DFT results

Calculations on BaMgGa (P4/nmm) with WC yield an electronic density of states near the Fermi level (within about 0.4 eV) of 0.719 states/eV per atom.
With SevenNet-0 (machine-learned potential), we obtain for ordered ScIn0.8Ga0.2 (P4/mmm) an elastic stiffness coefficient c44 of 22.77 GPa, a polycrystalline Poisson's ratio ν (Hill average) of 0.411, a polycrystalline P-wave velocity of 3.942 km/s, an isotropic aggregate VS of 1.534 km/s and a Debye temperature (elastic) of 184.8 K.
Calculations on LaScTiRuO6 (R3) with hybrid DFT (HSE06) (remark: doubtful: it includes the strain energy of another functional's geometry) yield a heat of formation of -2.91 eV per atom.
With DFT (r2SCAN), we obtain for the (010) surface of LaCoN3 (C2/m) (6.0 Å film) a valence band maximum below the vacuum level of 2.46 eV.
With vdW-DF-C09, we obtain for the Lu-Pt compound Lu2Pt (Pnma) (remark: doubtful: it includes the strain energy of another functional's geometry) a heat of formation of -0.95 eV per atom.
With hybrid DFT (HSE06), we obtain for the (100) facet of Mg-Ni-In compound MgNiIn (Pnma) (12.8 Å thin film) (remark: doubtful: it includes the strain energy of another functional's geometry) a surface energy per unit area of 1.13 J/m2.
Calculations on B_Ge in NaGaGeS4 (I-4) (substitution level 1/4) with DFT-PBEsol yield a calculated width of the largest electronic gap close to EF of 2.478 eV and a calculated E_gap (HOMO-LUMO) of 0.000 eV.
Calculations on the (010) facet of Cr-Ni compound Cr4Ni (Fmmm) (5.8 Å thin film) with DFT-PBEsol (remark: doubtful) yield a net spin moment of 0.04 Bohr magnetons per atom.
Calculations on Cu3SbS4 (Pmn21) with r2SCAN+D3(BJ) yield an electronic density of states near the Fermi level (within about 0.4 eV) of 0.207 states/eV per atom.
With optB88-vdW, we obtain for the (010) surface of Fe4ZnGa (C2/m) (6.0 Å film) (remark: doubtful: it includes the strain energy of another functional's geometry) a surface energy per unit area of 2.36 J/m2.
Calculations on the (010) facet of ZrCoSi (zirconium cobalt silicide) (P21/m) (5.7 Å thin film) with SG4 yield an electronic density of states near the Fermi level (within about 0.2 eV) of 0.913 states/eV per atom.
Calculations on neutral V_Mg in MgY2ScC (magnesium yttrium scandium carbide) (P4/mmm) (relative to the pure elements, supercell of 40 atoms) with hybrid DFT (HSE06) (remark: doubtful: it includes the strain energy of another functional's geometry) yield a ΔEf of 1.48 eV.
Calculations on Be substituting for Hg in zinc-blende HgSe (F-43m) (1 in 16) with DFT (r2SCAN) yield an a-axis lattice constant of 6.113 Å, an average distance from the dopant site to its 4 nearest neighbors of 2.287 Å and a change in cell volume per atom of -3.364 %.
With DFT-PBEsol, we obtain for YScZnIn (P42/mmc) an elastic stiffness coefficient c33 of 91.04 GPa, an elastic stiffness coefficient c44 of 59.52 GPa, a polycrystalline Poisson's ratio ν (Hill average) of 0.285, a polycrystalline P-wave velocity of 4.464 km/s, an isotropic aggregate VS of 2.449 km/s and a Debye temperature (elastic) of 290.1 K.
With DFT (r2SCAN), we obtain for a (001) thin film of NiGaO3 (nickel gallium oxide) (~9 Å thick ({0001} of the parent hexagonal lattice), outermost Ga replaced by Sc) an electron affinity (EA) of 5.70 eV.
Calculations on ordered Cd0.2Zn0.8Se0.8Te0.2 (Imm2) with DFT (r2SCAN) yield an electron band mass of 0.11 mₑ.
Calculations on the (010) facet of Ba6O5F (C2/m) (11.6 Å thin film) with DFT-PBEsol yield an electronic density of states near the Fermi level (within about 0.2 eV) of 0.300 states/eV per atom.
With HSE06+D3(BJ), we obtain for Ge_Te in Sb2Se2Te (R-3m) (substitution level 1/7) (remark: doubtful: the k-mesh, or the interpolation on it, may be too coarse) a calculated width of the largest electronic gap close to EF of 0.491 eV.
With DFT-PBEsol, we obtain for neutral Vac_Li (site 5 of 5) in lithium hexafluorovanadate(III) (Li3VF6) (C2/c) (relative to the pure elements, supercell of 60 atoms) a ΔEf of 2.66 eV.
Calculations on the (110) facet of ZrTi2V2N5 (zirconium titanium vanadium nitride) (I4/mmm) (8.5 Å thin film) with TM yield an E_vac − EF of 2.84 eV.
With vdW-DF2, we obtain for the (110) facet of Cs2NaTiCl6 (cesium sodium titanium chloride) (Fm-3m) (14.6 Å thin film) (remark: doubtful: it includes the strain energy of another functional's geometry) a surface energy per unit area of 0.31 J/m2.
With hybrid DFT (HSE06), we obtain for O_S (next to 1 Ga, 1 Mg and 2 Sc) in MgScGaS4 (magnesium scandium gallium sulfide) (Imma) (substitution level 1/16) a calculated width of the largest electronic gap close to EF of 1.433 eV and a calculated E_gap (HOMO-LUMO) of 1.433 eV.
With MACE-MPA-0 (machine-learned potential), we obtain for neutral O_i in NbTi5C6 (niobium titanium carbide) (P-3m1) (relative to the pure elements, supercell of 48 atoms) a ΔEf of 1.80 eV.
Calculations on neutral Mo_Ni (next to 12 Ni) in Mo-Ni compound MoNi7 (Fm-3m) (simulation box of 32 atoms) with DFT-PBEsol (remark: doubtful) yield a total magnetic moment per cell of 2.765 μB.
With r2SCAN+SOC, we obtain for a neutral Mg interstitial in Mg2Cd5ZnS8 (Cm) (32-atom cell, from the pure elements) (remark: doubtful: it includes the strain energy of another functional's geometry) a ΔEf of 1.57 eV.
With r2SCAN+SOC, we obtain for the (11-20) surface of Hf3ZrC2N2 (R3m) (6.5 Å film) an E_vac − EF of 3.25 eV.
Calculations on the (001) facet of potassium hexabromoosmate (K2OsBr6) (C2/m) (11.9 Å thin film) with HSE12 yield an electron affinity (EA) of 4.45 eV.
Calculations on the (101) facet of V-Pt-Ni compound V5Pt4Ni (P4/mmm) (5.3 Å thin film) with DFT-PBEsol yield an E_vac − EF of 4.69 eV.
In experiments on bulk GeI2 (P-3m1), the band gap is 2.59 eV (optical measurement). With HISS, we obtain for a nanosheet of germanium diiodide (GeI2) (R-3m) (2-layer stack) a calculated bandgap energy of 3.00 eV.
With hybrid DFT (HSE06), we obtain for the (100) facet of Pd-Ag compound PdAg5 (Cmmm) (4.0 Å thin film) an E_vac − EF of 4.42 eV.
With TM, we obtain for W substituting for V in B2 VRu (Pm-3m) (1 in 16) (remark: doubtful: it includes the strain energy of another functional's geometry) an energy of substitution of 1.13 eV.
Calculations on P_Sb in Zr4Bi2Sb (zirconium bismuth antimonide) (I-42d) (substitution level 1/4) with DFT (r2SCAN) yield an a-axis lattice constant of 8.676 Å, a cell length c of 8.809 Å, an average distance from the dopant site to its 8 nearest neighbors of 2.778 Å and a change in cell volume per atom of -1.624 %.